When Zn2EuP2 (P-3m1) is calculated with vdW-DF3-opt2, the calculated band gap E_g is 0.00 eV.
As measured, CuLaOSe (P4/nmm) has a band gap of 2.8 eV (powder, diffuse reflectance absorption edge). We ran PBE0 on CuLaOSe (P4/nmm) and found that its calculated band gap E_g is 3.37 eV.
We ran LDA on SiI4 (Pa-3) and found that its calculated band gap E_g is 2.48 eV.
In experiments on ScTbO3 (Pnma), the band gap is 5.61 eV (film, ellipsometry). We ran r2SCAN0 on orthorhombic perovskite ScTbO3 (at the r²SCAN equilibrium geometry) (remark: 4f levels left out) and found that its calculated band gap E_g is 7.50 eV.
Experiment gives Rb2TeBr6 (Fm-3m) an optical gap of 2.0 eV (300 K, diffuse reflectance). We ran DD-RSH-CAM with spin-orbit coupling on cubic Rb2TeBr6 (geometry from r2SCAN plus rVV10 nonlocal correlation) and found that its calculated band gap E_g is 3.19 eV.
Measurements on BaZrS3 (Pnma) find a band gap of 1.85 eV (distorted perovskite, ceramic, optical measurement). When perovskite BaZrS3 (Pnma) (on the r2SCAN+rVV10 structure) is calculated with B3LYP, the calculated band gap E_g is 2.22 eV.
Measurements on InNaO2 (R-3m) find a band gap of 3.9 eV (powder). When InNaO2 (R-3m) (at the r²SCAN equilibrium geometry) is calculated with HISS, the calculated band gap E_g is 4.54 eV.
We ran QSGW with the vertex on MgAl2O4 spinel (Fd-3m) (on the r2SCAN structure) and found that its calculated band gap E_g is 9.52 eV.
Experiment gives CoCl2 (R-3m) an optical gap of 3.35 eV (single crystal, charge-transfer absorption edge). When CdCl2-type CoCl2 (R-3m) (using the Hubbard-U-corrected r2SCAN-rVV10 structure) is calculated with HSE06, the calculated band gap E_g is 4.25 eV.
Experiment gives FeNaCs2Cl6 (Fm-3m) an optical gap of 2.48 eV (at 90 K, by optical absorption, on a single crystal). We ran LC-ωPBE on cubic FeNaCs2Cl6 (using the Hubbard-U-corrected r2SCAN-rVV10 structure) and found that its calculated band gap E_g is 8.44 eV.
As measured, EuS (Fm-3m) has an optical gap of 1.64 eV (298 K, absorption edge, optical absorption). When rock-salt EuS is calculated with PBE0, the calculated band gap E_g is 1.42 eV.
When BiVO2(SeO3)2 (P21/c) (on the r2SCAN structure) is calculated with HSE06, the calculated band gap E_g is 3.49 eV.
When cubic InAgCs2Cl6 (geometry from r2SCAN plus rVV10 nonlocal correlation) is calculated with mBJ, the calculated band gap E_g is 2.45 eV.
Experiment gives NaNbO3 (Pbcm) a band gap of 3.28 eV (approximate). We ran r2SCAN+D3 on P-phase NaNbO3 (Pbcm) and found that its calculated band gap E_g is 2.93 eV.
As measured, Ag8GeS6 (Pna21) has a band gap of 1.4 eV (single crystal). When Ag8GeS6 (Pna21) (on the r2SCAN structure) is calculated with HSE06, the calculated band gap E_g is 1.55 eV.
When joegoldsteinite (Cr2MnS4) is calculated with LDA, the calculated band gap E_g is 0.00 eV.